DFT results

Task: estimate the PBEsol+SOC result for Nb$_{2}$PtAl$_{3}$ in R$\bar{3}$m.
Answer: atomic volume 15.4 Å^3/atom

Task: estimate the r²SCAN result for Ba$_{3}$InO in Pm$\bar{3}$m.
Answer: atomic volume 33.3 Å^3/atom

Task: estimate the GGA-PBEsol result for Mo$_{2}$HfVN$_{4}$ in R3m.
Answer: atomic volume 10.1 Å^3/atom

Task: estimate the HSE result for SrS$_{3}$ in P$\bar{4}$2$_{1}$m.
Answer: atomic volume 22.5 Å^3/atom

Q: What does r²SCAN give for TiMoCo$_{6}$ in P$\bar{6}$m2 (at 8 GPa)?
A: The atomic volume is 10.8 Å^3/atom.

Task: estimate the EAM (force field) result for Ta$_{2}$WMo$_{6}$ in C2/m (+2% uniaxial strain along [001]).
Answer: atomic volume 16.2 Å^3/atom

Q: What does AM05 give for WIrCu4 in F-43m?
A: The atomic volume is 12.0 Å^3/atom.

Task: estimate the r²SCAN result for Ge2SiN4 in I-42d.
Answer: atomic volume 10.7 Å^3/atom

Task: estimate the HSE result for NbIrCu4 in F-43m.
Answer: atomic volume 12.7 Å^3/atom

Q: What does PET-OMat-S (machine-learned potential) give for Sr$_{2}$HfNiO$_{6}$ in P4/mmm (-1.5% biaxial strain in the (110) plane)?
A: The atomic volume is 12.8 Å^3/atom.

Task: estimate the GGA-PBEsol result for YGaN2 in P-3m1.
Answer: atomic volume 11.9 Å^3/atom

Task: estimate the PET-OMat-S (machine-learned potential) result for CoNi$_{7}$B$_{4}$ in Cmm2.
Answer: atomic volume 8.7 Å^3/atom

Task: estimate the EAM (force field) result for TaMoNiAl in F-43m (+0.75% uniaxial strain along [001]).
Answer: atomic volume 15.7 Å^3/atom

Q: What does GGA-PBEsol give for Ga2Al3BAs6 in Cm (+1.2% biaxial strain in the (010) plane)?
A: The atomic volume is 21.7 Å^3/atom.

Q: What does r2SCAN+D3(BJ) give for C2H18HgN2O12S2 in P-1 (at 1 GPa)?
A: The atomic volume is 8.7 Å^3/atom.

Q: What does GGA-PBEsol give for Ti$_{2}$Pd$_{5}$Cu in I4/mmm?
A: The atomic volume is 14.2 Å^3/atom.

Q: What does PET-MAD-S 1.6 (machine-learned potential) give for Na$_{2}$ZnSiSe$_{4}$ in I$\bar{4}$2m?
A: The atomic volume is 26.1 Å^3/atom.

Task: estimate the r²SCAN result for KPbCoH$_{6}$ in Cm.
Answer: atomic volume 12.2 Å^3/atom

Task: estimate the GGA-PBEsol result for FeCoSi in P3m1.
Answer: atomic volume 10.6 Å^3/atom

Q: What does PBEsol+D3(BJ) give for AgInTeS in I2$_{1}$2$_{1}$2$_{1}$?
A: The atomic volume is 27.0 Å^3/atom.

Task: estimate the HSE06+D3(BJ) result for C$_{5}$H$_{5}$I$_{3}$GaN in P2$_{1}$/c.
Answer: atomic volume 18.5 Å^3/atom

Q: What does GGA-PBEsol give for Mn$_{2}$Pd$_{4}$SiGe in Amm2 (no spin)?
A: The atomic volume is 13.3 Å^3/atom.

Task: estimate the r²SCAN result for CdSnZn2Te4 in C2/m.
Answer: atomic volume 26.5 Å^3/atom

Task: estimate the PET-OMat-S (machine-learned potential) result for Mg$_{3}$La$_{3}$Pt$_{2}$Pd in P$\bar{6}$2m.
Answer: atomic volume 23.9 Å^3/atom

Task: estimate the HSE result for Sc$_{8}$ZrN$_{6}$ in R$\bar{3}$ (at 3 GPa).
Answer: atomic volume 13.8 Å^3/atom

Task: estimate the PET-MAD-S 1.6+D3(BJ) (machine-learned potential) result for Na4ZnAs2 in R-3m.
Answer: atomic volume 25.6 Å^3/atom

Task: estimate the rev-vdW-DF2 result for TaMo$_{2}$S$_{3}$Se$_{3}$ in Cm.
Answer: atomic volume 19.5 Å^3/atom

Q: What does EAM (force field) give for Fe2Co2Ni5Au3 in Cm?
A: The atomic volume is 12.6 Å^3/atom.

Q: What does PET-OMAD-S (machine-learned potential) give for Ca$_{2}$Al$_{3}$GaTe$_{8}$ in C2 (remark: doubtful: it relaxed to a cell whose proportions differ from the given one's by over 8%)?
A: The atomic volume is 31.9 Å^3/atom.

Q: What does MEAM (force field) give for L12 PtCo$_{3}$ (-2.4% biaxial strain in the (110) plane)?
A: The atomic volume is 12.2 Å^3/atom.

Task: estimate the r²SCAN result for dolomite-type MgCdC2O6 in R-3 (-3% uniaxial strain along [11-20]).
Answer: atomic volume 10.2 Å^3/atom
Experimentally, unstrained MgCdC2O6 (R-3) has a volume of 10.30 Å³/atom (diffraction).

Q: What does HSE give for FeAu$_{2}$Ag$_{6}$ in C2/m?
A: The atomic volume is 17.3 Å^3/atom.